DFT results

Ba2CaIn2O6 [I4/mmm]
functional: DFT-r2SCAN
volume: 16.0 Å³ per atom

DyMn2Ge2 [I4/mmm, No. 139]
functional: DFT-r2SCAN
volume: 18.0 Å³ per atom

BC8 elemental silicon
functional: DFT-r2SCAN
volume: 18.4 Å³ per atom
lab value: volume = 18.26 Å³/atom (diffraction)

C12H8CdI2N2 [C2/c]
functional: r2SCAN+rVV10
volume: 13.3 Å³ per atom